First-principles data

YInV2O8 (I-4) / r²SCAN+D3(BJ)-ATM (remark: without LO-TO splitting) / highest-frequency Γ mode without LO–TO splitting 841 cm⁻¹
germanium selenide (GeSe) (R-3m) / rVV10 (remark: without LO-TO splitting) / highest-frequency Γ mode without LO–TO splitting 240 cm⁻¹; vs experiment: GeSe (gamma, hexagonal layered, P63mc): highest zone-centre phonon 269 cm⁻¹ (Raman spectroscopy)